Computed values

In the lab, Y2Si2O7 (C2/m) shows a shear modulus of 65 GPa. In the lab, Y2Si2O7 (beta (type C), C2/m) shows a Young's modulus of 188 GPa (ceramic, 300 K, nanoindentation).
Task: estimate the DFT-r2SCAN result for Y2Si2O7 (P21/m, monoclinic).
Answer: shear modulus 63 GPa and Young's modulus 160 GPa

Experiment gives IrAsSe (pyrite-type derivative) a density of 10.97 g/cm³ (298 K, X-ray density).
Task: estimate the r2SCAN+rVV10 result for IrAsSe (Pca21, orthorhombic).
Answer: density 10.89 g/cm³, energy above competing phases 12 meV/atom and cohesive energy 5.07 eV/atom

Q: What does DFT-r2SCAN give for Zr6ON6 (P3m1)?
A: The mean surface energy of the equilibrium shape is 0.72 J/m², the share of the equilibrium shape on its main form of face is 73 %, the flatness of the equilibrium shape is 5.14, the elongation of the equilibrium shape is 1, the sphericity of the equilibrium shape is 0.60 and the formation energy of a 5 nm particle is -1.940 eV per atom.

Q: What does DFT-r2SCAN give for BeInAlSiN4 (Pc, monoclinic)?
A: The shear modulus is 120 GPa and the Young's modulus is 299 GPa.